Calculated properties

r²SCAN+U run on CuZnV2O6 in P1 finished: computed least direct gap = 0.65 eV
r²SCAN run on Mn7W2N9 in P21 finished: largest atomic moment = 3.74 μB, magnetisation = 0.00 T, lead of parallel spins over the best other order = -263.2 meV per magnetic atom
r²SCAN+rVV10 run on Fe2NiPdAl4 in R-3m finished: bulk modulus = 140 GPa
GGA-PBEsol run on SmPd3Al9 in R32 finished: shear modulus = 70 GPa, Young's modulus = 173 GPa
r²SCAN run on Zr3O in R-3c, (11-20) surface finished: surface energy = 1.92 J/m2
r²SCAN+rVV10 run on Zr3TaS8 in R-3m finished: shear modulus = 22 GPa, Young's modulus = 57 GPa
r²SCAN+rVV10 run on AlGe5Bi2 in R-3m finished: net magnetic moment = 0.00 μB/atom
r²SCAN run on TaCr2C2P in P63/mmc finished: formation energy = -0.40 eV/atom
r²SCAN+U run on Nd2CoMnO6 in C2/m (remark: 4f moments left out) finished: largest atomic moment = 2.76 μB, magnetisation = 0.61 T, lead of parallel spins over the best other order = 14 meV per magnetic atom
r²SCAN run on MoPdAg2 in P21/m finished: volume = 16.3 Å³/atom
r²SCAN run on SrZnAl2S5 in Pna21 finished: density = 2.70 g/cm³, energy above competing phases = 125 meV/atom, cohesive energy = 4.22 eV/atom
r²SCAN+rVV10 run on TiVO4(NO3) in Pbca finished: formation energy = -1.94 eV/atom
r²SCAN run on Ga2SiO3 in P21 finished: volume = 14.4 Å³/atom
r²SCAN run on Sr3WP4 in R3c finished: density = 4.48 g/cm³, energy above competing phases = 109 meV/atom, cohesive energy = 4.30 eV/atom
r²SCAN+U run on Ni2InRuO6 in R3 finished: largest atomic moment = 1.65 μB, magnetisation = 0.11 T, lead of parallel spins over the best other order = -89 meV per magnetic atom
r²SCAN+U run on Gd3TiO6 in I-4m2 finished: computed band gap = 0.47 eV
the RPA on formation and cohesion (on r²SCAN's orbitals) run on bridgmanite (MgSiO3) in Pnma finished: cohesive energy by the RPA = 5.58 eV per atom, formation energy by the RPA = -2.94 eV per atom; vs lab value: formation enthalpy = -1457 kJ/mol, or -3.0206 eV/atom (Mg-perovskite, 298 K)
r²SCAN run on K4LiSn2N3 in C2/c finished: volume = 29.5 Å³/atom
HSE run on CrPoI in P21/m finished: computed band gap = 1.20 eV
r²SCAN+rVV10 run on CaPtO3 in Pnma, no spin finished: formation energy = -1.79 eV/atom
r²SCAN run on VRu3Si2 in Cmcm finished: volume = 12.7 Å³/atom
r²SCAN+rVV10 run on PtHfTeSe6 in P1 finished: density = 6.85 g/cm³, energy above competing phases = 27 meV/atom, cohesive energy = 4.15 eV/atom, states at Fermi level = 0.07 per eV per atom
r²SCAN+rVV10 run on MnP-type FeAs in Pnma finished: largest atomic moment = 1.95 μB, magnetisation = 0.00 T, size of the spin polarisation at Fermi level = 0.00 %, lead of parallel spins over the best other order = -151.7 meV per magnetic atom; vs lab value: ordered moment = 0.5 μB (orthorhombic MnP-type, powder, for Fe, 12 K, neutron diffraction)
r²SCAN run on AgGa2ZrO6 in P21/c finished: density = 6.15 g/cm³, energy above competing phases = 99 meV/atom, cohesive energy = 5.24 eV/atom, states at Fermi level = 0.08 per eV per atom